Simulation summary

Within DD-r2SCANH+SOC, Cd1 Mg2 Pb1 S1 Se2 Te1 (P1) is found to have a calculated band gap of 2.5 eV. Within hybrid DFT (HSE06), CaHAs (Pnma) is found to have a calculated band gap of 1.2 eV. Within hybrid DFT (HSE06), NaAgCdSiTe4 (I-4) is found to have a calculated band gap of 2.0 eV. Within DFT (r2SCAN), Cl5 F3 Pd2 (Cm) is found to have a calculated band gap of 0.4 eV. MgSc2In (Cmcm) was studied in hybrid DFT (HSE06), where its calculated band gap equals 0.0 eV. Within DD-RSH-CAM, S5 Se1 Zr3 (R3) ((0001) biaxial strain, ε = +0.5%) is found to have a calculated band gap of 1.9 eV. Ta2WSiC4 (P3m1) (+0.8% biaxial strain in the (0001) plane) was studied in HSEsol, where its calculated band gap equals 0.0 eV. hexagonal GaTe was studied in HSE06+D3(BJ), where its calculated band gap equals 0.6 eV. As measured, GaTe (P63/mmc) has a smallest direct gap of 1.45 eV (film, optical transmission). Within HISS, α-ZnP<sub>2</sub> (P4<sub>3</sub>2<sub>1</sub>2) (-0.75% strain applied along the [001] axis) is found to have a calculated band gap of 2.5 eV. Measurements on unstrained ZnP2 (P41212) find a band gap of 2.21 eV (optical spectra). C1 Mo2 Si2 Sr1 (P4/mmm) (under +3.6% shear between [100] and [001]) was studied in SCAN, where its calculated band gap equals 0.0 eV. ordered Sr<sub>0.5</sub>Ca<sub>0.5</sub>RuSi<sub>0.5</sub>Ge<sub>0.5</sub> (P4mm) was studied in optB88-vdW, where its calculated band gap equals 0.0 eV. Cu2InGaSe4 (I-4) (+2% uniaxial strain along [110], other dimensions held) was studied in hybrid DFT (HSE06), where its calculated band gap equals 1.0 eV. Within GW (G₀W₀@r2SCAN), MgZn2Se3 (P63mc) is found to have a calculated band gap of 3.0 eV. GdAsO4 (I41/amd) (+1.12% shear strain between [110] and [001]) was studied in PBE0, where its calculated band gap equals 6.8 eV. Within PBEsol+DMFT, Ba2 Mn2 O8 Sr1 (R-3m) ((0001) biaxial strain, ε = +0.75%) is found to have a calculated band gap of 1.3 eV. B2 P1 Sb1 (R3m) was studied in TASK, where its calculated band gap equals 0.6 eV. Within DFT (PBEsol), La1 Na1 O6 Ti2 (R3) is found to have a calculated band gap of 2.3 eV. Ba2 F1 Lu1 O3 (P4/nmm) was studied in DSH (remark: doubtful: the k-points may have missed a band edge, or a crossing of bands), where its calculated band gap equals 6.6 eV. Within SCAN, Cd1 S3 Zn2 (Cc) is found to have a calculated band gap of 2.1 eV. Within r2SCAN+D3(BJ), ordered W<sub>0.5</sub>Mo<sub>0.5</sub>S<sub>2</sub> (P-6m2) ((0001) biaxial strain, ε = +4.5%) is found to have a calculated band gap of 0.2 eV. Experiment gives unstrained W0.5Mo0.5S2 (alloy, P63/mmc) a band gap of 1.4 eV (photoluminescence at ambient conditions). BeZnS2 (P-4m2) was studied in DFT (PBEsol), where its calculated band gap equals 2.9 eV. C4 V3 Zr1 (Pmmm) was studied in HSEsol, where its calculated band gap equals 0.0 eV. Au3 Fr1 S1 Se1 (Cm) was studied in hybrid DFT (HSE06), where its calculated band gap equals 2.5 eV. Ca1 Cd7 O8 (P3m1) was studied in vdW-DF3-opt2, where its calculated band gap equals 0.2 eV. Cu1 Rh2 Si1 (Fm-3m) was studied in TM, where its calculated band gap equals 0.0 eV. Within hybrid DFT (HSE06), Cd1 Hf1 N2 (P3m1) is found to have a calculated band gap of 2.2 eV. Co1 Cu1 Rh1 Ta1 (F-43m) was studied in HISS, where its calculated band gap equals 0.0 eV. O3 Ra1 Zr1 (Pm-3m) was studied in hybrid DFT (HSE06), where its calculated band gap equals 4.7 eV. Ag1 Cd1 Cs1 Se2 (Cmme) was studied in PBEsol+D3, where its calculated band gap equals 1.5 eV. CaSn2O5 (Cmcm) was studied in hybrid DFT (HSE06), where its calculated band gap equals 3.3 eV. BaCaSr4In2O2 (I4/mmm) (+3.38% shear strain between [001] and [100]) was studied in optB88-vdW, where its calculated band gap equals 0.0 eV. Within vdW-DF3-opt2, monoclinic Nb<sub>6</sub>C<sub>5</sub> is found to have a calculated band gap of 0.0 eV. Experiment gives Nb6C5 (phase not stated) a band gap of 0 eV (a metal, no gap).